Simulation summary

r²SCAN+rVV10 predicts that a two-dimensional structure of γ-InSe (1 layer thick) (remark: doubtful: it includes the strain energy of another functional's geometry) has a formation energy of -0.60 eV per atom.

LAK gives SnSi<sub>4</sub>C<sub>3</sub>Ge<sub>2</sub> (P3m1) an electronic density of states near the Fermi level (within about 0.4 eV) of 0.132 states/eV per atom.

PBEsol predicts that AlIn<sub>2</sub>Sc<sub>2</sub>N<sub>5</sub> (Imm2) (remark: doubtful) has a directionally averaged hole effective mass (harmonic mean) of 0.559 m_e.

PET-OMAD-S (machine-learned potential) gives the (11-20) surface of KSn2AsBr2 (P-6m2) (8.3 Å film) a γ<sub>surf</sub> of 0.28 J m⁻².

PBEsol predicts that a (0001)-cut slab of Zr<sub>3</sub>CN (ca. 10 Å thick) has an electronic density of states near the Fermi level (within about 0.2 eV) of 0.729 states/eV per atom.

MACE-MPA-0 (machine-learned potential) gives Heusler Ni2MnSn (Fm-3m) a mean atomic volume of 14.0 Å^3/atom. In the lab, it shows a volume of 13.85 Å³/atom (diffraction).

r2SCAN predicts that TaNbV4N6 (Amm2) has a mean atomic volume of 9.3 Å^3/atom.

MACE-MPA-0 (machine-learned potential) gives a neutral In-on-P antisite defect (InP) (site 3 of 3) in In<sub>6</sub>NP<sub>5</sub> (P2) (vs. pure elements, 24 atoms/cell) an E<sub>f</sub> of 1.72 eV.

PBE predicts that S substituting for Cl in K2PdCl6 (Fm-3m) (16.7% S) has a calculated largest energy gap near the Fermi level of 0.211 eV and a calculated gap between the highest occupied and lowest unoccupied levels of 0.000 eV.

PBEsol gives PtCrTe<sub>4</sub> (P-3m1) a unit-cell parameter a of 3.956 Å, a cell length c of 10.83 Å, a calculated density of 8.569 g/cm³, a mean distance to the closest neighbouring atom of 2.681 Å and a shortest nearest-neighbor distance of 2.667 Å.

PBE gives a (0001)-cut slab of Cu (thickness of about 8 Å, with substitution of the outermost Cu by Rh) a workfunction of 5.47 eV.

PBE gives a (010) slab of RuTiO<sub>4</sub> (Cmmm) (film 10.0 angstroms in thickness) a total magnetic moment per atom of 0.25 Bohr magnetons per atom.